Simulation summary

Pb2NbO4 in I4/mmm, tetragonal by r²SCAN (remark: doubtful) -> mean atomic volume 15 A^3/atom
HfTiNi2Si2 in R3m, rhombohedral, biaxial ε∥ = -1%, (0001) plane by HSE06 -> mean atomic volume 15 A^3/atom
Al2Cu in I4/mmm, tetragonal by EAM (force field) -> mean atomic volume 13 A^3/atom [experiment: Al2Cu (I4/mcm): volume = 14.96 Å³/atom (diffraction)]
indium(I) selenide (In2Se) in C2/m, monoclinic, P = 4 GPa by GGA-PBEsol -> mean atomic volume 24 A^3/atom